DFT results

- ordered BaZr0.5Ti0.5S3 in Pc: an optimally tuned hybrid with spin-orbit coupling computed band gap 1.43 eV
- Cu15Sc7Ir8O30 in C2/m, (021) surface plane: DFT (r2SCAN) (remark: may be polar) surface energy γ 1.35 J/m^2
- Li2LaPt3 in P6/mmm: DFT (r2SCAN) volumetric mass density 12.09 g cm⁻³, energy relative to competing phases -19 meV atom⁻¹, E_coh per atom 4.90 eV/atom, electronic DOS g(EF) 0.51 per eV per atom
- zinc selenate (ZnSeO4) in Pnma: r2SCAN+rVV10 bulk modulus B 73 GPa
- Ir3Cu in P63/mmc, non-spin-polarized: DFT (r2SCAN) computed band gap 0.00 eV
- ordered Hg0.5Zn0.5Te0.25Se0.75 in C2: r2SCAN+rVV10 magnetic moment per atom 0.00 μ_B/atom
- Ge2S3F in R3: r2SCAN+rVV10 heat of formation -0.66 eV/atom
- Th4Si3Bi in R-3m: r2SCAN+rVV10 volume 29.0 Å3/atom
- LaNiIrGaGe in P4/nmm: DFT (LDA) computed band gap 0.00 eV
- Ca3Ga2Hf2SiO12 in I41/acd: a hybrid's calculation of manganese's light (HSE06 ΔSCF on r2SCAN+U's structure, scaled to measurement) Mn²⁺ photoluminescence (PL) energy 2.01 eV
- In5Al7N7 in P3m1: DFT (r2SCAN) volume 14.4 Å3/atom
- CsRbPt in P63/mmc, (21-31) surface: r2SCAN+rVV10 surface energy γ 0.37 J/m^2
- ordered Cd0.6Zn0.4Te0.2Se0.8 in Imm2: r2SCAN+rVV10 computed band gap 0.82 eV
- calcium pyroarsenate (Ca2As2O7) in Fd-3m, (110) surface plane: DFT (r2SCAN) surface energy γ 1.02 J/m^2
- Sc2Hf2N3F2 in R-3m: DFT (r2SCAN) bulk modulus B 91 GPa
- ScMn2Fe4In2Sn4 in Cmmm, (001) surface plane: DFT (r2SCAN) surface energy γ 1.14 J/m^2
- Ba12Sr4Ca7Mo8O45(BO3) in Cm: hybrid DFT (HSE06) (remark: the magnetic order is undecided) magnetic moment per atom 0.01 μ_B/atom
- TcP2O6 in C2/c: DFT (r2SCAN) heat of formation -1.96 eV/atom
- NaLuO2 in R-3m: DFT (r2SCAN) computed Eg (direct) 4.42 eV
- Al4SnSb2Te in I-4, H interstitial: r2SCAN+rVV10, against HSE06's band edges position of the defect's donor level below E_CBM 0.87 eV, acceptor transition level relative to the valence band maximum 0.58 eV, depth of the defect's deepest level from the nearer band edge 0.58 eV, E_f(H_i⁺, EF = E_VBM) 0.78 eV
- Mg3ZnBeTe5 in P21: r2SCAN+rVV10 heat of formation -0.79 eV/atom
- ScInF4 in Cmcm: DFT (r2SCAN) volumetric mass density 3.95 g cm⁻³, energy relative to competing phases 37 meV atom⁻¹, E_coh per atom 5.06 eV/atom
- Pt3PbSn5 in C2/c: DFT (r2SCAN) volume 23.2 Å3/atom
- CuZrO3 in P21/c, (211) surface: r2SCAN+U+rVV10 (remark: perhaps lowered by a distortion) surface energy γ 1.16 J/m^2
- CuScS2 in P3m1: DFT (r2SCAN) computed band gap 1.08 eV; vs experiment: band gap 1.8 eV (optical absorption)
- Nb5C2 in C2/c, neutral C-site vacancy, carbon-rich environment: DFT (r2SCAN) energy of formation 2.39 eV
- La2Mg36O39 in P-4m2: r2SCAN+U volumetric mass density 3.84 g cm⁻³, energy relative to competing phases 38 meV atom⁻¹
- Pd5CuAu3In in C2/m, (40-3) surface plane: DFT (r2SCAN) work function 5.01 eV
- NaMoSe2 in P-1: HSE06+D3 magnetic moment per atom 0.00 μ_B/atom
- Sr11Ta3O18 in P321: DFT (r2SCAN) modulus of rigidity 51 GPa, Young modulus 130 GPa
- LiAgBeSiS4 in I-4: DFT (r2SCAN) heat of formation -0.94 eV/atom
- CaY4Si3O13 in P-3: r2SCAN+rVV10 heat of formation -3.64 eV/atom